DFT results

| compound | symmetry | case | functional | remark | highest phonon wavenumber at q = 0 (without LO–TO splitting) [1/cm] | measured |
|---|---|---|---|---|---|---|
| Ce2Ir3PdSi4 | P-4m2 | - | PBEsol | without LO-TO splitting | 407 | - |
| Ca2LaBiO6 | R-3 | - | r2SCAN | without LO-TO splitting | 620 | - |
| Sc4Ag2TlAl | R-3m | - | PET-OMat-S (machine-learned potential) | without LO-TO splitting | 259 | - |
| CS2 | P42/mnm | at a pressure of 1 GPa | rVV10 | without LO-TO splitting | 1483 | CS2 (Cmce) at ambient pressure: highest zone-centre phonon = 1530 cm⁻¹ (ATR infrared) |
| ZrAgSi2 | P4/nmm | - | PET-OMat-S (machine-learned potential) | without LO-TO splitting | 312 | - |
| LaRh2P | Cmmm | - | MACE-MPA-0 (machine-learned potential) | without LO-TO splitting | 413 | - |
| Sr2In6Sn | P-3m1 | - | MACE-MPA-0 (machine-learned potential) | without LO-TO splitting | 118 | - |
| La2Rh4PtBi3 | P-4m2 | - | PBEsol | without LO-TO splitting | 213 | - |
| MgHgS2 | P3m1 | - | MACE-MPA-0+D3(BJ) (machine-learned potential) | without LO-TO splitting | 322 | - |
| Ca2PtAu | Amm2 | uniaxial [100] strain of +1.2% | r2SCAN | without LO-TO splitting | 208 | - |
| SrCaNI | P63mc | - | BEEF-vdW | without LO-TO splitting | 420 | - |
| Pb3ZnS4 | P-43m | - | PET-OMat-S (machine-learned potential) | without LO-TO splitting | 257 | - |
| huanzalaite (MgWO4) | - | - | PBEsol | without LO-TO splitting | 902 | highest zone-centre phonon = 916.8 cm⁻¹ (wolframite, highest Raman-active mode (Ag); infrared modes not listed, Raman spectroscopy) |
| NdScOS2 | P4/nmm | - | MACE-MPA-0 (machine-learned potential) | without LO-TO splitting | 549 | - |
| Rb2ZnCl2Br2 | I4/mmm | - | PBEsol | without LO-TO splitting | 197 | - |
| Pb3Hg3S2Te4 | P3m1 | - | PET-MAD-S 1.6 (machine-learned potential) | without LO-TO splitting | 211 | - |
| LaGa2 | P6/mmm | +2% uniaxial strain along [1-100] | SG4 | without LO-TO splitting | 243 | - |
| LaPb2BiO6 | R-3 | - | PET-OMat-S (machine-learned potential) | without LO-TO splitting | 587 | - |
| LiIrPb2O6 | R3 | - | PBEsol | without LO-TO splitting | 628 | - |
| Ti4AlC2O | P-6m2 | - | HISS | without LO-TO splitting | 711 | - |
| AgScSeTe | R3m | - | LDA | without LO-TO splitting | 221 | - |
| Zr2Ru3Ni | R-3m | - | SevenNet-l3i5 (machine-learned potential) | without LO-TO splitting | 289 | - |
| Ta2MoMn | Fm-3m | - | PBEsol | without LO-TO splitting | 241 | - |
| Ti4Al3 | P6/mmm | - | SevenNet-0 (machine-learned potential) | without LO-TO splitting | 480 | - |